DFT results

Q: What does GLLB-SC give for VTa3O10 (Pm, monoclinic) (-1% biaxial strain in the (001) plane)?
A: The computed band gap is 2.77 eV.

When unstrained CoSe (P63/mmc) is measured, the density is 7.65 g/cm³ (288 to 298 K).
Task: estimate the GGA-PBE result for CoSe (Cmcm) (+2% biaxial strain in the (001) plane).
Answer: lattice constant a 3.699 Å, lattice constant b 6.399 Å, lattice constant c 5.153 Å, density 7.510 g/cm³, mean distance to the nearest neighbour 2.489 Å and shortest distance from Se to its first shell of neighbours 2.489 Å

Q: What does GGA-PBE give for ordered PbS0.25Se0.25Te0.5 (Pmm2, orthorhombic)?
A: The formation energy is -0.46 eV per atom.

As measured, GdMn2Ge2 (I4/mmm) has an ordered moment of 7 μB (polycrystal, for Gd, 5 K, hot-neutron powder diffraction).
Q: What does LDA (VWN) give for GdMn2Ge2 (I4/mmm)?
A: The density of states within about 0.2 eV of the Fermi level is 0.652 states/eV per atom, the spin polarisation near the Fermi level is -24.10 % and the largest spin moment on one atom is 6.875 μB.

Task: estimate the EAM (force field) result for Ni5CuFe2 (Pmmm, orthorhombic) (+1% biaxial strain in the (001) plane).
Answer: volume 11.3 Å³ per atom

Task: estimate the PBE+D3 result for Ga3PAsSb (Imm2, orthorhombic) (-1.2% uniaxial strain along [001]).
Answer: hole mass (harmonic mean over directions) 0.100 m_e

Task: estimate the GGA-PBEsol result for BiSrLa (Imm2, orthorhombic).
Answer: volume 35.0 Å³ per atom

Task: estimate the GGA-PBE result for ordered Ba0.5Sr0.5TiO3 (Pm, monoclinic) (at 4 GPa).
Answer: longest distance from Ba to its first shell of neighbours 2.939 Å and change in volume -3.292 %